{"formula": "skippenite (Bi2Se2Te)", "observed": "Bi2Se2Te (alloy, R-3m): band gap 0.25 eV (ARPES at 10-80 K)", "xc": "HSE06@PBE", "calculated energy band gap [eV]": 0.99}
{"formula": "SnAl2SrO6", "sg": "No. 155", "xc": "HSE06@PBE", "calculated energy band gap [eV]": 2.07}
{"formula": "TaNbC2", "sg": "P-6m2", "xc": "LDA+SOC", "calculated energy band gap [eV]": 0.00}
{"formula": "BaPbSn2F8", "case": "sheet, +1.5% biaxial strain in its plane", "xc": "HSE06", "calculated energy band gap [eV]": 5.41}
{"formula": "Sr2ZrTiO6", "sg": "P4mm", "case": "at 2 GPa", "xc": "r2SCAN", "calculated energy band gap [eV]": 3.03}
{"formula": "calcite-type magnesium carbonate", "xc": "r2SCAN", "calculated energy band gap [eV]": 5.81}
{"formula": "GaInO3", "sg": "No. 161", "observed": "GaInO3 (β-Ga2O3 type, C2/m): band gap 3.3 eV (approximate)", "xc": "PBE", "calculated energy band gap [eV]": 1.53}
{"formula": "GeHf2O6", "sg": "No. 21", "case": "-1% biaxial strain in the (100) plane", "xc": "r2SCAN", "calculated energy band gap [eV]": 4.77}
{"formula": "Ge4SnSiN8", "sg": "No. 160", "case": "-1% biaxial strain in the (0001) plane", "xc": "HSE06+D3(BJ)", "calculated energy band gap [eV]": 2.85}
{"formula": "wurtzite gallium antimonide", "sg": "No. 186", "case": "+1% biaxial strain in the (0001) plane", "observed": "GaSb (P63mc): band gap 0.84 eV (nanostructure, monochromated valence EELS onset)", "xc": "r2SCAN", "calculated energy band gap [eV]": 0.32}
{"formula": "ordered GeS0.5Se0.5", "case": "2D form", "xc": "HSE06@PBE", "calculated energy band gap [eV]": 1.82}
{"formula": "MoPF", "sg": "No. 187", "xc": "SCAN", "calculated energy band gap [eV]": 0.00}
{"formula": "CrTiN2", "sg": "No. 123", "case": "+2.4% biaxial strain in the (110) plane, other dimensions held", "xc": "PBEsol", "calculated energy band gap [eV]": 0.00}
{"formula": "AlLaCaO4", "sg": "No. 107", "xc": "HSE06@PBE", "calculated energy band gap [eV]": 4.95}
{"formula": "ordered Al0.5Ga0.5N", "sg": "No. 156", "xc": "GW (G0W0@PBE)", "calculated energy band gap [eV]": 4.32}
{"formula": "Pd2Au", "sg": "Immm", "xc": "LDA", "calculated energy band gap [eV]": 0.00}
{"formula": "Al4P2BiSb", "sg": "No. 25", "case": "+1.2% uniaxial strain along [010]", "xc": "PBE0", "calculated energy band gap [eV]": 1.45}
{"formula": "AgF2 (silver(II) fluoride)", "sg": "No. 225", "observed": "AgF2 (alpha-AgF2, Pbca): band gap 2.2 eV (ceramic, spectroscopic ellipsometry)", "xc": "PBEsol", "calculated energy band gap [eV]": 0.00}
{"formula": "InKCs2I6", "sg": "No. 225", "case": "+1.2% biaxial strain in the (001) plane", "xc": "HSE06@PBE", "calculated energy band gap [eV]": 2.12}
{"formula": "In2Ca2O5", "sg": "No. 25", "xc": "r2SCAN", "calculated energy band gap [eV]": 1.76}
{"formula": "ZrSiO4 (zirconium silicate)", "sg": "No. 166", "case": "at 6 GPa", "observed": "ZrSiO4 (phase not stated) at ambient pressure: band gap 6.5 eV", "xc": "HSE06@PBE", "calculated energy band gap [eV]": 5.23}
{"formula": "BiNbO4 (bismuth niobate)", "sg": "No. 65", "observed": "BiNbO4 (phase not stated): band gap 2.6 eV", "xc": "GW (G0W0@PBE)", "calculated energy band gap [eV]": 2.09}
{"formula": "LaF3", "sg": "Pnma", "observed": "LaF3 (P-3c1): band gap 10.0 eV (approximate value)", "xc": "PBE", "calculated energy band gap [eV]": 6.31}
{"formula": "α-lithium aluminum hexahydride", "case": "+2% uniaxial strain along [0001]", "xc": "AM05", "calculated energy band gap [eV]": 3.29}
{"formula": "MoSSe", "sg": "No. 156", "observed": "MoSSe (P3m1): optical gap 1.68 eV (film, 1 layer, photoluminescence)", "xc": "HSE06@PBE", "calculated energy band gap [eV]": 0.88}
{"formula": "ordered Sn0.125Si0.375Ge0.5", "sg": "No. 24", "xc": "GFN1-xTB (tight binding)", "calculated energy band gap [eV]": 0.27}
{"formula": "ZrHfSiN3", "sg": "No. 156", "xc": "SCAN", "calculated energy band gap [eV]": 0.00}
{"formula": "ScAlO3 (scandium aluminate)", "sg": "No. 12", "case": "+1.6% biaxial strain in the (001) plane, other dimensions held", "xc": "PBEsol", "calculated energy band gap [eV]": 4.09}
{"formula": "ordered AlP0.4As0.6", "sg": "No. 8", "xc": "LDA", "calculated energy band gap [eV]": 1.34}
{"formula": "PbAl2HfO6", "sg": "R32", "xc": "PBEsol", "calculated energy band gap [eV]": 2.28}
{"formula": "CuAl", "sg": "No. 166", "case": "+2.4% biaxial strain in the (10-10) plane", "observed": "unstrained CuAl (body-centered orthorhombic): band gap 0 eV (metallic, no gap)", "xc": "PBE", "calculated energy band gap [eV]": 0.00}
{"formula": "La5AlO9", "sg": "P3m1", "xc": "RPBE", "calculated energy band gap [eV]": 2.40}